[HISS] AlMn2B2 MAB phase (space group Cmmm), uniaxial [001] strain of +1%: computed bandgap = 0.00 eV; vs expt.: unstrained AlMn2B2 (Cmmm): band gap = 0 eV (metallic, no gap)
[r2SCAN-L] CoAl2SO8 (space group Cmmm), -1.6% biaxial strain in the (001) plane (remark: doubtful: the gap is so narrow that the bands may be crossed or inverted): computed bandgap = 0.09 eV
[HSE06+D3(BJ)] Sn2NbSe6 (space group C2/m), at 1.5 GPa: computed bandgap = 0.00 eV
[r2SCAN+D3(BJ)] BiVLuO (space group Pmma): computed bandgap = 0.00 eV